Simulation summary

Compound  Space group  System  Theory  Remark  Result  experiment
ZnSiN2  R3m  (10-10) in-plane biaxial strain of -1.5%  ωB97X  -  calculated minimum vertical band gap 7.319 eV  -
ordered Sr0.75Ca0.25Se2  P2  -  r²SCAN  -  harmonic average of the effective mass of holes over crystal directions 1.018 mₑ; ΔH_mix relative to SrSe2 (C2/c) and CaSe2 (C2/c) 3.850 meV per atom  -
Au3CoNi2O6  C2/m  -  HISS  not the ground state; doubtful: the cell and its end members may not have kept one structure  ΔH_mix relative to AuCoO2 (R-3m) and AuNiO2 (R-3m) -40.16 meV per atom  -
2H-VSe2  -  -  r2SCAN+D3(BJ)  without LO-TO splitting  ω_max(Γ) 359 cm^-1  -
IrGaS  Pmn21  -  PBEsol  -  formation energy -0.48 eV/atom  -
SrCu  R-3m  -  r²SCAN  -  lowest optical-branch frequency at the BZ center (negative for an imaginary mode) 68.44 cm^-1  -
CoGaGe  F-43m  -  SCAN  -  density of states within about 0.2 eV of the Fermi energy 0.602 states/eV per atom; average Fermi velocity 6.300 10⁵ m/s  -
Ga4SeSTe4  P1  -  GAM  -  harmonic average of the effective mass of holes over crystal directions 0.428 mₑ; ΔH_mix relative to Ga2SeTe2 (Cc) and Ga2STe2 (Cc) 0.647 meV per atom  -
L12 AgCu3  -  -  HSE06  -  calculated bandgap 0.00 eV  -
CaTl2I4  C2/m  2 GPa  r²SCAN  -  volume per atom 37.2 Å³ per atom  -
Ba2Ca2SbTe2Cl  I4/mmm  -  PBEsol  -  volume per atom 36.1 Å³ per atom  -
GeSbO2I  I4mm  -  HSE06  -  calculated minimum vertical band gap 2.664 eV  -
B2PSb  R3m  -  HISS+SOC  -  volume per atom 14.5 Å³ per atom  -
Y3Ru2Au  P4/mmm  -1.5% uniaxial strain parallel to [100]  PBEsol+DMFT  -  maximum dynamically screened moment of a d shell in the paramagnetic state 0.027 μB; maximum instantaneous local moment of a d shell 1.452 μB; ratio of the quasiparticle effective mass to the band mass 1.085  -
FeCu4S4  I-42m  -  r²SCAN  -  lowest optical-branch frequency at the BZ center (negative for an imaginary mode) 83.67 cm^-1  -
ZnCu  P-6m2  -  HSE06  -  calculated bandgap 0.00 eV  ZnCu (Pm-3m): band gap = 0 eV (metallic, no gap)
RbScGeBr6  P312  -  PBEsol  -  direction-averaged optical dielectric constant 3.776; polarization-averaged long-wavelength refractive index 1.943; optical anisotropy Δn (n_e − n_o) -0.323  -
V2Mn  I4/mmm  -1% biaxial strain in the (110) plane  r²SCAN  without LO-TO splitting  ω_max(Γ) 376 cm^-1  -
Mn4C5  I4/m  -  PBEsol  -  volume per atom 8.3 Å³ per atom  -
Lu2MoO6  I-42m  -  PET-MAD-S 1.6 (machine-learned potential)  -  lowest optical-branch frequency at the BZ center (negative for an imaginary mode) 71.08 cm^-1  -
Al3AsSb2  Imm2  6 GPa  PBEsol  -  calculated minimum vertical band gap 0.857 eV  -
ZrNbAs  I4/mmm  (001) in-plane biaxial strain of -0.8%  r²SCAN  -  lattice parameter a 3.875 angstrom; c lattice constant 14.59 angstrom; ρ 7.856 g/cm³; average nearest-neighbor distance 2.757 angstrom; minimum first-shell distance around Nb 2.740 angstrom; longest center-to-vertex distance in the Nb coordination polyhedron 2.779 angstrom  -
La2C2P4ClF  Pm  -  HSE06  -  calculated minimum vertical band gap 0.911 eV; harmonic average of the effective mass of holes over crystal directions 0.293 mₑ  -
FrPtF6  R-3m  +2% equibiaxial strain in (0001), other strain components zero  HSE03  -  lowest optical-branch frequency at the BZ center (negative for an imaginary mode) 31.72 cm^-1  -
BaYNO  P4/mmm  -  BLYP  doubtful: the gap is so narrow that the bands may be inverted  harmonic average of the effective mass of holes over crystal directions 0.214 mₑ  -
CaGa2O4  P2_1/m  -  MACE-MPA-0 (machine-learned potential)  -  incompressibility 132 GPa  -
La3Te2O  C2/m  -  HSE06  -  density of states within about 0.4 eV of the Fermi energy 0.369 states/eV per atom  -
3R-WS2  R3m  +1.5% biaxial strain in the (0001) plane  rev-vdW-DF2  -  volume per atom 18.4 Å³ per atom  unstrained WS2 (R3m): volume = 17.74 Å³/atom (diffraction)
GaAl5P6  P-4m2  -  PBEsol  without LO-TO splitting  ω_max(Γ) 478 cm^-1  -
TiAgCu  I4mm  -  AM05  -  net magnetization 0.01 μB/atom  -
gamma-Ge3N4  Fd-3m  -  MN15  -  calculated bandgap 5.17 eV  -
HfCoGe2  P4/nmm  -  LDA  -  formation energy -0.60 eV/atom  -